Simulation summary

orthorhombic Ti2N2O (Cmc2_1, No. 36) by MACE-MPA-0 (machine-learned potential) -> lowest optical phonon frequency at Γ (imaginary shown as negative) 80.33 1/cm
monoclinic TiWAl6 (C2/m, No. 12) by EAM (force field) (remark: doubtful: it relaxed to a cell whose proportions differ from the given one's by over 8%) -> bulk modulus B0 81 GPa
wurtzite magnesia (P6_3mc, No. 186) by PBE+D3(BJ) -> computed energy band gap 3.1 eV; vs expt.: MgO (Fm-3m): band gap = 7.8 eV (direct)
hexagonal NbSiC2 (P6_3mc, No. 186) by GGA-PBE -> calculated density 4.854 g/cm^3, average nearest-neighbour interatomic distance 1.967 Å, unit-cell edge length a 3.206 Å, c lattice constant 11.14 Å, Nb-site bond length averaged over the 4 nearest neighbours 2.087 Å
Zr3Mo3Si2 (R32) by PET-OMAD-S (machine-learned potential) -> ΔHf -0.4 eV/atom
D03 Fe3Ga (Fm-3m) by MS2 (remark: doubtful: it includes the strain energy of another functional's geometry) -> ΔHf -0.1 eV/atom
germanium-III by HSEsol (remark: doubtful: the step to a band edge, which was taken from another method's bands, may not hold here) -> computed energy band gap 0.7 eV
trigonal Zn2SSe (P3m1, No. 156), +4.5% (0001) biaxial strain, out-of-plane dimension fixed by GGA-PBEsol (remark: without LO-TO splitting) -> highest Γ-point phonon frequency 307 1/cm
SiO2 (P6222) by rigid-ion Morse (force field) -> mean atomic volume 14 Å^3/atom; vs expt.: volume = 13.23 Å³/atom (diffraction)
rhombohedral Be3Cd2Zn2Te7 (R3m, No. 160) by MACE-MPA-0+D3(BJ) (machine-learned potential) -> elastic modulus C44 14.28 GPa, Poisson's ratio from the Hill-averaged bulk and shear moduli 0.339, longitudinal sound speed in the polycrystalline material 3.811 km s⁻¹, polycrystalline transverse sound velocity 1.879 km s⁻¹, Debye temperature from elastic constants 208.7 K
trigonal BaSr2O3 (P-3m1, No. 164), ε_[0001] = -3%, uniaxial by rigid-ion Morse (force field) (remark: without LO-TO splitting) -> highest Γ-point phonon frequency 455 1/cm
orthorhombic HfTa2W2C5 (Imm2, No. 44), ε_[010] = -1.2%, uniaxial by SevenNet-l3i5 (machine-learned potential) -> mean atomic volume 11 Å^3/atom
hexagonal RePd9 (P-6m2, No. 187) by PET-OMat-S (machine-learned potential) -> elastic modulus C44 32.72 GPa
SiSn (P3m1) by GFN1-xTB (tight binding) -> mean atomic volume 27 Å^3/atom
yttrium(III) sulfide (Y2S3), nanosheet by vdW-DF-cx -> EA 4.7 eV
monoclinic YInN2 (Cm, No. 8) by GGA-PBEsol -> shortest center-to-vertex distance in the Y coordination polyhedron 2.350 Å, longest center-to-vertex distance in the Y coordination polyhedron 2.442 Å